Computed values

Formula, Space group, System, Method, Remark, Calculated smallest valence-to-conduction band gap at the same k-point [eV], measured
CGeSi₂, "P3m1, no. 156", "(11-20) face, 3.4-Å-thick slab", r2SCAN, doubtful: the gap is so narrow that the bands may be crossed or inverted, 0.143, -
2H-WTe2, P63/mmc, "sheet, 3 layers", B3LYP, -, 1.794, -
matlockite ClFPb, -, -, PBEsol, -, 3.362, "band gap = 5.2 eV (single crystal, reflection spectroscopy)"
Br₃CsPb, "I4/mcm, no. 140", "(100) face, 8.1-Å-thick slab", PBEsol, -, 2.546, -
Si2GeN4, P21/m, -, PBEsol, -, 3.769, -
MgO, Fm-3m, "(110) surface, 16.4 Å film", r2SCAN, -, 2.752, "bulk MgO (magnesia, Fm-3m): band gap = 7.8 eV"
alpha-cristobalite GeO₂, -, "(001) face, 9.0-Å-thick slab", r2SCAN, -, 2.727, "bulk GeO2 (rutile, P42/mnm): band gap = 4.6 eV"
InSeTeY, "R3m, no. 160", "(11-20) face, 8.4-Å-thick slab", HSE06, -, 1.743, -
Al₂GaSb₃, "Imm2, no. 44", "(010) face, 6.5-Å-thick slab", r2SCAN, -, 0.652, -
S₃SeZn₄, "Cm, no. 8", "(010) face, 7.8-Å-thick slab", PBE, -, 2.261, -
SnGeO4, P21/c, "(001) surface, 10.2 Å film", HSE06@PBE, -, 2.625, -
LiNZn, -, "slab model of the (110) surface, approximately 10 Å thick, with In on the outermost Li sites", HSE06@PBE, -, 1.744, -